{"formula": "Mg2HgMnTe4", "sg": "P3m1", "xc": "LDA (VWN)", "remark": "not the ground state", "largest spin moment on one atom [μB]": 4.406}
{"formula": "AuZn2Pd", "sg": "P4/mmm", "xc": "GGA-PBEsol", "bulk modulus [GPa]": 154}
{"formula": "monoclinic MoSeTe", "sg": "Cm", "xc": "rev-vdW-DF2", "hole mass (harmonic mean over directions) [m_e]": 1.298}
{"formula": "TaV2C2", "sg": "R-3m", "case": "+0.8% biaxial strain in the (11-20) plane", "xc": "PBEsol+DMFT", "largest lasting moment of a d shell in the paramagnet [μB]": 0.149, "largest instantaneous moment of a d shell [μB]": 1.783, "mass enhancement of the quasiparticles": 1.216}
{"formula": "cubic Hf3Pt", "sg": "Pm-3n", "xc": "GGA-PBEsol", "volume [Å³/atom]": 19.0}
{"formula": "triclinic Tl2YBiS4", "sg": "P-1", "xc": "PET-OMAD-S (machine-learned potential)", "transverse speed of sound in a polycrystal [km/s]": 1.621, "elastic Debye temperature [K]": 185.7}
{"formula": "tetragonal Ba2Sr2Zn", "sg": "I4/mmm", "case": "uniaxial [100] strain of +1.5%", "xc": "DFT-LDA", "density of states within about 0.2 eV of the Fermi level [states/eV per atom]": 1.228}
{"formula": "ZrTi2Se6", "sg": "P-31m", "xc": "r2SCAN+D3(BJ)", "density [g/cm³]": 5.270, "mean distance to the nearest neighbour [Å]": 2.576, "lattice constant a [Å]": 6.288, "lattice constant c [Å]": 6.081, "mean distance from the Ti site to its 6 nearest neighbours [Å]": 2.565}
{"formula": "monoclinic Ti6C3N", "sg": "C2", "case": "in the Zr6C3N lattice", "xc": "HSE", "density of states within about 0.2 eV of the Fermi level [states/eV per atom]": 0.468}
{"formula": "rhombohedral Zr4C3P", "sg": "R-3m", "xc": "r2SCAN+SOC", "volume [Å³/atom]": 14.4}
{"formula": "tetragonal Hf4MnPd3", "sg": "P4/mmm", "xc": "BEEF-vdW", "volume [Å³/atom]": 17.8}
{"formula": "triclinic BiSbSe3", "sg": "P-1", "xc": "r²SCAN", "volume [Å³/atom]": 31.1}
{"formula": "SrPtH4", "sg": "Immm", "case": "+2.25% shear strain between [001] and [100]", "xc": "revTPSS", "calculated smallest direct gap [eV]": 1.979}
{"formula": "monoclinic CuHgF5", "sg": "C2/m", "xc": "optB86b-vdW", "net moment [μB/atom]": 0.15}
{"formula": "MnAl2TiO6", "sg": "R3", "xc": "HSE", "remark": "not the ground state", "shear modulus (Hill average) [GPa]": 104.5, "Young's modulus (Hill average) [GPa]": 270.0, "elastic constant C11 [GPa]": 402.8, "elastic constant C12 [GPa]": 182.8, "elastic constant C13 [GPa]": 113.1, "elastic constant C33 [GPa]": 339.8}
{"formula": "LaCrC2", "sg": "Amm2", "case": "spins 120° spiral", "xc": "GGA-PBEsol", "net moment [μB/atom]": 0.00}
{"formula": "hexagonal NbCr6Ge6", "sg": "P6/mmm", "xc": "r²SCAN", "energy of formation [eV/atom]": 0.05}
{"formula": "simple hexagonal Si", "case": "initialized in the P6/mmm phase", "experiment": "Si (Fd-3m): volume = 20.02 Å³/atom (diffraction)", "xc": "r²SCAN", "volume [Å³/atom]": 15.0}
{"formula": "trigonal HfSnPtS6", "sg": "P3m1", "xc": "vdW-DF3-opt2", "energy of formation [eV/atom]": -0.92}
{"formula": "cubic Ba6ZrO8", "sg": "Fm-3m", "xc": "SevenNet-l3i5 (machine-learned potential)", "shear modulus (Hill average) [GPa]": 39.54, "Young's modulus (Hill average) [GPa]": 100.1, "elastic constant C11 [GPa]": 124.7, "elastic constant C12 [GPa]": 44.58, "elastic constant C44 [GPa]": 39.21, "Poisson's ratio (Hill average)": 0.266}
{"formula": "Nb2WHfO8", "sg": "Cmmm", "xc": "GGA-PBEsol", "remark": "without LO-TO splitting", "top optical phonon [cm-1]": 673}
{"formula": "monoclinic RuO4", "sg": "C2/c", "case": "P = 1.5 GPa", "xc": "r2SCAN+D3(BJ)", "volume [Å³/atom]": 13.6}
{"formula": "orthorhombic Ta6MoCo5", "sg": "Immm", "xc": "SevenNet-0 (machine-learned potential)", "remark": "not the ground state; without LO-TO splitting", "top optical phonon [cm-1]": 158}
{"formula": "tetragonal Cs3FeO4", "sg": "I4/mmm", "xc": "DFT-LDA", "net moment [μB/atom]": 0.60}